Task: estimate the AM05 result for Sc$_5$Pt$_4$Zn [P4/mmm, #123].
Answer: density of states within about 0.4 eV of the Fermi level 0.658 states/eV per atom

Task: estimate the HISS result for neutral V$_{Zn}$ in ZnNi$_2$Se$_4$ [I4$_1$/amd, #141] (28-atom cell).
Answer: density of states within about 0.4 eV of the Fermi level 0.464 states/eV per atom

Q: What does HSE give for neutral V$_{Al}$ in CoAl$_2$F$_9$ [P$\bar{3}$m1, #164] (36-atom cell)?
A: The density of states within about 0.4 eV of the Fermi level is 0.097 states/eV per atom, the spin polarisation near the Fermi level is -99.97 %, the net spin moment of the cell is 15 μB and the largest spin moment on one atom is 3.459 μB.

Q: What does LDA give for neutral O$_{i}$ in UWB$_4$ [Cmmm, #65] (24-atom cell)?
A: The density of states within about 0.4 eV of the Fermi level is 0.815 states/eV per atom and the largest spin moment on one atom is 0.000 μB.

Task: estimate the HSE result for neutral Ru$_{Zr}$ (7-fold site) in Zr$_5$RuSb$_3$ [P6$_3$/mcm, #193] (36-atom cell).
Answer: density of states within about 0.4 eV of the Fermi level 0.504 states/eV per atom

Q: What does r²SCAN give for a neutral V vacancy (8-fold site) in V8Ni [I4/mmm] (27-atom cell)?
A: The density of states within about 0.4 eV of the Fermi level is 1.209 states/eV per atom.

Task: estimate the HSE result for neutral Si$_{Ge}$ (3-fold site) in Pt$_3$Pd$_3$Ge$_2$Si [P3, #143] (27-atom cell).
Answer: density of states within about 0.4 eV of the Fermi level 0.147 states/eV per atom

Task: estimate the OFR2 result for Al substituting for Sn in ZrRu2Sn [Fm-3m] (1 in 8).
Answer: density of states within about 0.4 eV of the Fermi level 0.308 states/eV per atom

Q: What does optPBE-vdW give for CaCuSn [P31m, #157]?
A: The density of states within about 0.4 eV of the Fermi level is 0.474 states/eV per atom.

Q: What does LDA give for Ag$_7$AuGa$_2$Sb [Cm, #8]?
A: The density of states within about 0.4 eV of the Fermi level is 0.299 states/eV per atom.

Q: What does BEEF-vdW give for linzhiite (iron disilicide)?
A: The density of states within about 0.4 eV of the Fermi level is 0.429 states/eV per atom.

Q: What does r2SCAN+SOC give for neutral V$_{Au}$ (site 2 of 5) in Au$_{12}$AgZn$_3$ [P4/mmm, #123] (32-atom cell)?
A: The density of states within about 0.4 eV of the Fermi level is 0.284 states/eV per atom.

Task: estimate the GGA-PBEsol result for neutral Si$_{Ni}$ in CoNi$_3$Si$_4$ [R3, #146] (32-atom cell).
Answer: density of states within about 0.4 eV of the Fermi level 0.401 states/eV per atom

Q: What does GGA-PBEsol give for CaLaPt$_4$In$_2$ [P$\bar{6}$m2, #187]?
A: The density of states within about 0.4 eV of the Fermi level is 0.432 states/eV per atom.

Task: estimate the HSE result for Ti$_{Ta}$ (site 3 of 3) in HfTa$_5$C$_6$ [C2/m, #12] (1 in 15).
Answer: density of states within about 0.4 eV of the Fermi level 0.223 states/eV per atom

Task: estimate the TM result for neutral v$_{Nb}$ (next to 4 Nb and 4 V) in Nb$_3$V [Fm$\bar{3}$m, #225] (32-atom cell).
Answer: density of states within about 0.4 eV of the Fermi level 1.421 states/eV per atom

Q: What does OFR2 give for Pd$_{Cu}$ (site 1 of 3) in Co$_6$NiCu$_3$ [P3m1, #156] (16.7% Pd)?
A: The density of states within about 0.4 eV of the Fermi level is 0.867 states/eV per atom, the spin polarisation near the Fermi level is -61.41 %, the net spin moment of the cell is 21.85 μB and the largest spin moment on one atom is 1.792 μB.

Q: What does HSE06+D3(BJ) give for As$_{S}$ (next to 3 Pt) in ZrPt$_2$S$_2$Se$_4$ [P3m1, #156] (12.5% As)?
A: The density of states within about 0.4 eV of the Fermi level is 0.091 states/eV per atom.

Task: estimate the GGA-PBEsol result for Cr$_{V}$ in L12 VPt$_3$ (1 in 8).
Answer: density of states within about 0.4 eV of the Fermi level 1.005 states/eV per atom, spin polarisation near the Fermi level 61.97 %, net spin moment of the cell 11.23 μB and largest spin moment on one atom 3.131 μB

Q: What does WC give for Nb2Ta2VAl [C2/m]?
A: The density of states within about 0.4 eV of the Fermi level is 0.987 states/eV per atom.

Task: estimate the r2SCAN+SOC result for a neutral Se interstitial in In3SbSe2 [I4/mmm] (30-atom cell).
Answer: density of states within about 0.4 eV of the Fermi level 0.302 states/eV per atom

Task: estimate the HSE result for Sn$_{Al}$ (next to 8 Al and 4 W) in W$_2$RuAl$_5$ [P4/mmm, #123] (1 in 20).
Answer: density of states within about 0.4 eV of the Fermi level 0.418 states/eV per atom

Q: What does HISS give for Ge$_{C}$ (site 2 of 2) in Hf$_4$Ti$_2$Al$_3$C$_3$ [C2/c, #15] (1 in 6)?
A: The density of states within about 0.4 eV of the Fermi level is 0.296 states/eV per atom.

Q: What does r²SCAN give for CaCo$_2$As$_2$ [Cmme, #67]?
A: The density of states within about 0.4 eV of the Fermi level is 0.643 states/eV per atom, the spin polarisation near the Fermi level is -6.54 % and the largest spin moment on one atom is 0.896 μB.
In experiments on CaCo2As2 (I4/mmm), the ordered moment is 0.37 μB (for Co, 10 K, saturation magnetisation).